Q: What does vdW-DF3-opt1 give for Sc substituting for Pt in 1T-PtS2 [P-3m1] (1 in 9)?
A: The ΔE_sub is -2.59 eV.

Task: estimate the r2SCAN+D3(BJ) result for a sheet of In2TeS [R3m] (1 layer).
Answer: calculated bandgap 1.28 eV

Task: estimate the HSE06+D3(BJ) result for Mo3WS7Te [Pm, monoclinic].
Answer: calculated widest DOS gap near the Fermi level EF 1.008 eV and calculated gap between the highest occupied and lowest unoccupied levels 1.008 eV

When MgCr2O4 (Fd-3m) is measured, the band gap is 2.98 eV (nanostructure).
Q: What does revTPSS give for Cd substituting for Cr in MgCr2O4 [I41/amd] (1 in 8) (remark: doubtful: the moment doesn't fit the electron count, so bands are partly filled on this k-mesh)?
A: The calculated widest DOS gap near the Fermi level EF is 1.629 eV and the calculated gap between the highest occupied and lowest unoccupied levels is 0.000 eV.

Task: estimate the HISS result for Tl5BiTe4 [C2/m].
Answer: electron effective mass 0.18 m_0

Q: What does rMS-RPBEl give for Pd substituting for Cu in NbIrCu4 [F-43m] (1 in 16) (remark: doubtful: it includes the strain energy of another functional's geometry)?
A: The ΔE_sub is 0.26 eV.

Q: What does HSE give for the (111) surface of Ni6BSn2 [Fm-3m] (8.7 Å film)?
A: The calculated bandgap is 0.00 eV.

Q: What does r²SCAN give for the P_Pd^× defect (4-fold site) in AuPd3La2P4 [P-4m2, tetragonal] (vs. pure elements, 40 atoms/cell)?
A: The defect formation enthalpy ΔHf is 2.16 eV.